Computed values

Crystal, Space group, Case, measured, Method, Remark, Calculated band gap [eV]
intermetallic TiPtNiCd, "I-4m2, No. 119", -, -, DFT-PBEsol, -, 0.00
intermetallic TaAg6Al5, "Cmmm, No. 65", -, -, DFT-PBEsol, -, 0.00
C2I4O2Pt2, "C2/c, No. 15", -, -, BEEF-vdW, -, 1.60
rubidium tantalum bromide RbTaBr6, "R-3m, No. 166", -, -, DFT-PBEsol, -, 1.61
zirconium tantalum carbide ZrTa7C4, "Pm, No. 6", -, -, v2-sregTM, -, 0.00
magnesium titanium oxide MgTi2O4, "Cmcm, No. 63", +1.5% (001) biaxial strain, -, GFN1-xTB (tight binding), -, 0.00
MoO3, Cmcm, +1% uniaxial strain along [100], unstrained MoO3 (Pnma): band gap = 2.9 eV (direct), MVS, -, 0.44
intermetallic W2Ru5, "R-3m, No. 166", -, -, WC, -, 0.00
intermetallic RuPt2AgCu4, "R-3m, No. 166", +1% (11-20) biaxial strain, -, DFT (r2SCAN), -, 0.00
Ba2InO3Br, "P4/nmm, No. 129", -, -, hybrid DFT (HSE06), -, 3.25
BiGa2AlN4, I-4, -, -, hybrid DFT (HSE06), -, 1.05
C28H14O6, P21/c, -, -, DFT (r2SCAN), -, 0.62
oxygen (O), "P42/mnm, No. 136", 4 GPa, -, r2SCAN+D3(BJ), -, 0.99
scheelite-type barium tungstate, "I41/a, No. 88", initial structure: C2/c, -, DFT-PBEsol, doubtful: a label or description may not fit the structure that was computed, 4.61
ε-iron monosilicide, "P213, No. 198", -1.5% axial strain in the [110] direction, "unstrained FeSi (B20 (ε), P213): band gap = 0.05 eV", M06-SX, "doubtful: the k-points may have missed a band edge, or a crossing of bands", 2.11
C4H12CdI2N4O4, Fdd2, -, -, HSE06+D3(BJ), -, 4.81
trigonal barium disilicide, -, "+1.6% uniaxial deformation along [11-20], cell otherwise fixed", unstrained BaSi2 (Pnma): band gap = 1.3 eV, AM05, -, 0.00
SnSTe, "Pmna, No. 53", -, -, hybrid DFT (HSE06), -, 0.00
intermetallic Fe2Co, "P-3m1, No. 164", -, -, vdW-DF2, -, 0.00
La3AgO6, P2/m, -, -, DFT-PBEsol, -, 1.14
rubidium sodium tantalum oxide Rb2NaTa3O9, "P-3m1, No. 164", -, -, hybrid DFT (HSE06), -, 3.47
intermetallic NbCu2Al, "P4/mmm, No. 123", -, -, DFT-PBEsol, -, 0.00
chalcopyrite CuBS2, -, -, "band gap = 3.61 eV (powder, UV-Vis diffuse reflectance)", mTASK, -, 2.43
LuScCu2O2Se2, "P4mm, No. 99", -3% axial strain in the [110] direction, -, DFT (r2SCAN), -, 1.52